First-principles data

We ran B3LYP-D4/C-PCM with no outer waters on aqueous HNO3 (singlet, protonated at O; ligand, in any protonation state: nitrate) and found that its oxygen–hydrogen bond length for the most positive hydrogen is 0.982 angstrom and its zero-point energy correction is 68.2 kJ/mol.
When a Ga atom (bonded to 5 O; 2.52 Å from the defect) at interstitial H (charge -1; as a hydroxyl; nearest metals Ga at 2.3 Å, In at 2.4 Å, In at 2.4 Å, Zn at 2.5 Å and Ga at 2.5 Å) in amorphous 2:2:1 indium-gallium-zinc oxide is calculated with r²SCAN (remark: not checked against measurements; a learned potential made the glass; it may ionize in a larger cell; metals trap two of the electrons, and in HSE06 such forms are almost never as stable as charge +1; without the cell's charged background, about 0.2 eV higher per unit of positive charge; with the core hole its sign may differ), the initial-state gallium 1s core-electron binding energy minus its mean value in the film without defects is -0.34 eV and the initial-state chemical shift of the Ga 1s XPS binding energy from the same atom's defect-free value is -0.20 eV.
When a C atom (bonded to 3 H and C) of intact adsorbed EtSH on bare cubic TaN(100), distorted (coverage 0.65 per nm²) is calculated with r2SCAN ΔSCF on r2SCAN+rVV10 geometries (remark: not checked against measurements; the thin slab distorts; the surface is metastable, as it has a lower form; the slab is probably too thin, so it may be 0.4 eV off; a charge-transfer final state, so the main line may lie higher), the core-level C 1s binding-energy shift (relative to C bonded to 3 H and C in gaseous EtSH, after adding the adsorbate-free surface's work function) is -0.93 eV and the final-state (screening) part of the C 1s shift (relative to C bonded to 3 H and C in gaseous EtSH, after adding the adsorbate-free surface's work function) is -1.71 eV.
When a Si interstitial defect in 2H-WSe2 is calculated with r2SCAN+rVV10 with HSE06 band edges (remark: a lower state may be missing), the (0/+2) thermodynamic transition level above the valence band edge is 0.76 eV and the (0/+2) thermodynamic transition level below the conduction band edge is 0.74 eV.
When the mean line of the regular O atoms 3 to 5.5 Å from the metal in the amorphous Ta2O5 in a stack of amorphous Ta2O5 sandwiched between TiN(001) electrodes is calculated with PBEsol on r2SCAN geometries (remark: one small model of the interface), the std. dev. over atoms of the initial-state O 1s BE shift is 0.31 eV.
We ran r2SCAN + T-matrix and Boltzmann transport on a C substitutional on O in β-Ga2O3 (threefold (two tetrahedral Ga neighbors) O site, charge +4, C relaxed off the site, like an interstitial beside a vacancy, no free-carrier scattering, 1e20 defects/cm³) (remark: this method missed its lab check on dopants that give free carriers; the defect's scattering is probably a little low; the longest shear waves are probably too slow; rough, as a distortion around the defect is nearly unstable) and found that its mode-averaged phonon-defect scattering rate at ν = 1 THz is 12 ns⁻¹.
When a Na substitutional on Al in monoclinic ordered In0.125Al0.875N in Cm, #8 (an ordered alloy, on the 2a site with 4 N neighbours at a mean 1.91 Å) is calculated with r²SCAN, the unpaired-electron count n_unp at a net charge of -1 is 1 and the unpaired-electron count n_unp at a net charge of -2 is 0.0.
We ran r²SCAN on orthorhombic RuSb in Pnma, #62 (axes b < a < c) and found that its a-axis lattice constant is 5.876 angstrom, its length of lattice vector b is 3.821 angstrom and its unit cell dimension c is 6.595 angstrom. In the lab, it shows a = 5.961, b = 3.702, c = 6.58 Å (diffraction, on the paper's own axes).
When the gas-phase dissociative ionization e⁻ + AlMe(OH)2 → Al(OH)2 + CH3⁺ + 2 e⁻ is calculated with CCSD(T)//ωB97X-D3(BJ) (remark: not checked against measurements), the Eth (thermochemical, 0 K) is 13.40 eV.
When a Ti substitutional on Si in 3C-SiC in F-43m, #216 (neutral, 1e20 defects/cm³, 300 K, relaxation-time approximation) is calculated with PBEsol (partly with r2SCAN force constants) + T-matrix and Boltzmann transport (remark: the same calculation in r2SCAN missed its lab check; may not be converged in the phonon mesh; from a small supercell, whose images affect the defect strongly), the phonon frequency at 50% thermal conductivity accumulation is 3.4 THz and the phonon mean free path ℓ at which the normalised accumulated κ is 50% is 850 nm.
We ran DD-PBE0 on O_i defect in amorphous In-Ga oxide, cation ratio In:Ga = 3:1 (at a site where it rests at charge 0 as a peroxide ion, with O bonded to In at 2.09 Å, In at 2.23 Å, and O bonded to In at 2.20 Å, In at 2.22 Å, Fermi level at the conduction band minimum, against ½O2) (remark: a learned potential made the glass; not checked against measurements, and a related check on crystals missed; one site in one model) and found that its charged-state formation energy (q = 0) is 0.97 eV and its charged-state formation energy (q = -2) is -0.66 eV.
When the jump of one host Al atom into a neighboring Al vacancy in hexagonal Al3Ir in P63/mmc, #194 (2.8 Å jump with fractional vector 0.67, 0.33, -0.17, from the 2b Al site to the 4f Al site) is calculated with RPBE + a wind-force scattering model (remark: the same calculation in r2SCAN missed its lab check; the lattice has imaginary phonons in one or more functionals; its sign is often wrong in transition metals; the jump passes through an intermediate minimum), the electromigration wind-force coefficient K, Z*_wind × ρ, with j parallel to the jump vector (negative = force in the direction of electron flow) is -51 μΩ cm.
We ran ωB97M-V//ωB97X-D3(BJ) on the gas-phase dissociative ionization e⁻ + Hf(MeCp)(NMe2)3 → Hf(NMe2)3 + MeCp⁺ + 2 e⁻ (remark: not checked against measurements; a ground state's spin is unsure) and found that its Eth (thermochemical, 0 K) is 12.42 eV.
We ran r2SCAN+rVV10 + transition-state theory with a kT/h prefactor on a Ge dangling bond back-bonded to three O atoms near the GeO2/Ge(111) interface (5.9 Å into the amorphous GeO2 from interface 2, total charge 0, reaction: Ge• + H2 → Ge-H + H) (remark: one path at one site in one model; not checked against measurements) and found that its decadic logarithm of the forward rate constant in 1/s, corrected for zero-point energy, at 125 °C is 0.7 and its decadic logarithm of the forward rate constant in 1/s, corrected for zero-point energy, at 400 °C is 5.9.
When RP-phase Sr3Ti2O7 with 2 Hf_Ti per 2 f.u. (lowest arrangement found, stress-free, space group Cc, the ideal Ruddlesden-Popper cell's axes a ≤ b, single domain at 0 K and fixed strain) is calculated with LDA (remark: the same calculation in r2SCAN+rVV10 missed its lab check; the cell is polar, so this may be a frozen ferroelectric's response), the Tr(ε_static)/3 is 47.9, the static dielectric constant along a is 62.2, the b-axis static dielectric constant is 62.2 and the c-axis static κ is 19.4.
When a N interstitial defect in monoclinic HfO2 (net spin 1 μB at charge 0 and 0 μB at charge -1) is calculated with HSE06 (remark: such values missed their lab check), the E_rel (q = 0, from the q = -1 geometry) is 1.56 eV, the mean number of phonons emitted (Huang–Rhys factor) on relaxing in charge state 0 from the charge -1 geometry is 53, the accepting-mode phonon energy ħΩ for charge state 0, along the 0/-1 configuration coordinate is 25 meV, the E_rel (q = -1, from the q = 0 geometry) is 1.76 eV, the mean number of phonons emitted (Huang–Rhys factor) on relaxing in charge state -1 from the charge 0 geometry is 44 and the accepting-mode phonon energy ħΩ for charge state -1, along the 0/-1 configuration coordinate is 36 meV.
When substitutional N on the O site in amorphous Ga-Zn-O (Ga:Zn = 2:1) (at an O site originally bonded to Ga at 1.94 Å, Zn at 1.97 Å, Zn at 1.98 Å, Ga at 2.13 Å) is calculated with HSE06 (remark: a learned potential made the glass; not checked against measurements, and a related check on crystals missed; one site in one model), the O vacancy filling energy relative to ½N2 (q = 0 empty, q = -1 filled, EF at the CBM, negative if exothermic) is -1.24 eV and the O vacancy filling energy relative to ½N2 (q = +2 empty, q = -1 filled, EF at the CBM, negative if exothermic) is -1.99 eV.
When CH3C(C)(CH2)NH2* → CH3C(C)CH2* + NH2* on the Mo/N-terminated β-Mo2N(001) surface is calculated with RPBE//rev-vdW-DF2 (remark: not checked against measurements), the reaction energy with each species adsorbed separately is -0.40 eV.
When cleavage on the (311) plane of Al in Fm-3m (cut between atomic planes 1.20 Å apart) is calculated with RPBE on rescaled r2SCAN geometries (remark: not checked against measurements), the relaxed cleavage energy (sum over both faces, 1×1 cell) is 1.797 J/m2, the unrelaxed work of separation (both surfaces combined) is 1.842 J/m2 and the rigid-block cohesive strength estimated at the separation of maximum traction in r2SCAN is 11.5 GPa.
We ran RPBE//rev-vdW-DF2 on scission of CH3N(CH2)CHCHN(CH3)CH3* into CH3N(CH2)CHCHN(CH2)CH3* and H* on the (100) face of the δ phase of Ni2Si terminated by Ni (axes b < a < c) (remark: not checked against measurements) and found that its reaction energy with each species adsorbed separately is 0.22 eV.
We ran rev-vdW-DF2 on Zn_Ta in Al3Ta(110) (Al-terminated, site depth 1.3 Å) (Zn relaxes off the site) and found that its Δz of Zn from the topmost clean-surface atoms (positive outward) is -0.06 angstrom, its displacement Δr of Zn from its nominal lattice site is 1.20 angstrom, its r(Zn–nearest Al) is 2.65 angstrom, its Zn Bader charge is -0.53 e and its maximum atomic displacement d_max in the host is 0.19 angstrom.
When a Hf atom (bonded to 5 O at 1.99 to 2.13 Å; 2.1 Å from the defect's centre; 3.1 Å into the monoclinic HfO2(010) from the electrode's outer plane) at an O vacancy (1.6 Å into the monoclinic HfO2(010) from the electrode's outer plane) in a stack of monoclinic HfO2(010) slab contacted on both sides by TiN(001), with a surplus of 7.5 O atoms nm⁻² is calculated with r2SCAN ΔSCF (remark: atoms' shifts narrowly missed their lab check; one small model of the interface; a lower structure may be missing; a final state screened by an electron from the metal, up to 1 eV under the poorly screened one; the shift's zero is unsure by a few tenths of an eV; the frozen core made Hf's shifts 21% too large in test molecules), the ΔEB(Hf 4f) with respect to the mean EB 3 to 5.5 Å from the metal in monoclinic HfO2(010) without the defect is 0.06 eV.
We ran B3LYP-D4/C-PCM on the third transition state in the aqueous cleavage of the In-O bond of [In(OH)3-OSi(OH)3]⁻ (a cluster model of a silicate of In) by F⁻ (3 further explicit waters, etchant at 1 mol/L, a path on which the metal first binds the new group; at this point: In-O breaks) (remark: continuum solvation is poor at so high a charge) and found that its internuclear distance of the scissile In–O bond to the leaving group is 3.064 angstrom and its magnitude of the imaginary frequency ν‡ is 44 cm^-1.
When aqueous-phase Si–H bond breaking induced by F⁻ in the Si(SiH3)3–H cluster representing Si (3 further explicit waters, etchant at 1 mol/L, direct path with no adduct) is calculated with ωB97M-V/C-PCM//B3LYP-D4 (remark: this method missed its lab check), the Gibbs free energy of the reactant complex relative to the separated reactants at 25 °C is 38.3 kJ/mol, the free energy barrier measured from the isolated reactants at 25 °C for forming Si–F and breaking Si–H with H transfer is 141.3 kJ/mol and the G(product complex) − G(separated reactants) at 25 °C is 0.3 kJ/mol.